r2SCAN gives monoclinic Ca$_{2}$GaSnN [P2$_{1}$/m, No. 11] an atomic volume of 21.4 Å³ per atom.
r2SCAN gives orthorhombic Hf(CN$_{2}$)$_{2}$ [Pbcn, No. 60] an atomic volume of 16.1 Å³ per atom.
r²SCAN+rVV10 gives monoclinic Na$_{3}$BiO$_{4}$ [P2/c, No. 13] an atomic volume of 12.8 Å³ per atom. Measurements on Na3BiO4 (P2/c) find a volume of 13.08 Å³/atom (diffraction).
r²SCAN+U predicts that tetragonal Ba$_{3}$FeSbO$_{7}$ [I4mm, No. 107] has an atomic volume of 15.1 Å³ per atom.
r²SCAN+D4 gives Bi4TeS2 [R-3m] an atomic volume of 30.6 Å³ per atom.
r²SCAN+rVV10 predicts that orthorhombic Ba$_{3}$MgTl [Pmc2$_{1}$, No. 26] has an atomic volume of 45.6 Å³ per atom.
HSEsol predicts that orthorhombic Cd$_{2}$ZnSe$_{2}$S [Cmc2$_{1}$, No. 36] has an atomic volume of 24.8 Å³ per atom.
HSE06+D3 predicts that rhombohedral SnSb$_{2}$Te$_{4}$ [R-3m, No. 166] has an atomic volume of 30.4 Å³ per atom. When it is measured, the volume is 31.94 Å³/atom (diffraction).
r2SCAN predicts that orthorhombic TbAgIn$_{2}$ [Cmcm, No. 63] has an atomic volume of 23.1 Å³ per atom.
r2SCAN predicts that monoclinic Ru$_{2}$O$_{5}$ [C2/c, No. 15] has an atomic volume of 10.6 Å³ per atom.
optB86b-vdW predicts that rhombohedral Hg$_{2}$Tl$_{2}$Te [R-3m, No. 166] has an atomic volume of 31.2 Å³ per atom.
PBEsol predicts that LaBi [Fm-3m] has an atomic volume of 35.2 Å³ per atom.
r2SCAN gives BaAg3In3 [Pmmn] an atomic volume of 24.7 Å³ per atom.
r2SCAN gives cubic ZrRu$_{3}$C [Pm-3m, No. 221] an atomic volume of 13.5 Å³ per atom.
HSE06+D3 gives orthorhombic Te$_{2}$SeO$_{7}$ [Pmn2$_{1}$, No. 31] an atomic volume of 15.0 Å³ per atom.
r²SCAN+rVV10 gives wurtzite MgSe [P6$_{3}$mc, No. 186] an atomic volume of 26.1 Å³ per atom.
r²SCAN+rVV10 gives tetragonal Tl$_{4}$Sb [P4/mcc, No. 124] an atomic volume of 30.6 Å³ per atom.
HSE06 predicts that orthorhombic Ba(BrO$_{3}$)$_{2}$ [Fdd2, No. 43] has an atomic volume of 18.5 Å³ per atom. In experiments on Ba(BrO3)2 (C2/c), the volume is 17.99 Å³/atom (diffraction).
r2SCAN gives orthorhombic LiTa$_{2}$N$_{3}$ [Immm, No. 71] an atomic volume of 9.9 Å³ per atom.
r²SCAN+rVV10 gives hexagonal LaNiIn [P-62m, No. 189] an atomic volume of 22.0 Å³ per atom.
r²SCAN+U+rVV10 gives perovskite GdCrO$_{3}$ an atomic volume of 11.1 Å³ per atom. Experiment gives it a volume of 11.13 Å³/atom (diffraction).
r2SCAN gives Pd2HfGa [Fm-3m] an atomic volume of 16.1 Å³ per atom.
r2SCAN gives hexagonal Ca$_{2}$Ni$_{12}$Si$_{7}$ [P-6, No. 174] an atomic volume of 12.6 Å³ per atom.
PBEsol gives MnAl2 [I4/mmm] an atomic volume of 13.0 Å³ per atom.
r2SCAN gives ThCr2Si2-type SrCo2Si2 [I4/mmm] an atomic volume of 16.5 Å³ per atom.
r2SCAN predicts that monoclinic Ti$_{3}$VMo [P2$_{1}$/m, No. 11] has an atomic volume of 16.2 Å³ per atom.
PBE0 gives monoclinic Ca$_{3}$EuTi$_{8}$F$_{40}$ [Cm, No. 8] an atomic volume of 16.2 Å³ per atom.
r2SCAN predicts that triclinic PdAg$_{2}$Au$_{2}$ [P-1, No. 2] has an atomic volume of 16.9 Å³ per atom.
r2SCAN gives W54B [P4/mmm] (no spin) an atomic volume of 15.8 Å³ per atom.
r2SCAN gives orthorhombic Sc$_{4}$AsS$_{2}$ [Pnma, No. 62] an atomic volume of 19.0 Å³ per atom.
HSE06 gives Sr2ZrSn(BO3)4 [R-3] an atomic volume of 12.1 Å³ per atom.
r2SCAN gives monoclinic Pb$_{2}$SiO$_{6}$ [C2/c, No. 15] an atomic volume of 13.1 Å³ per atom.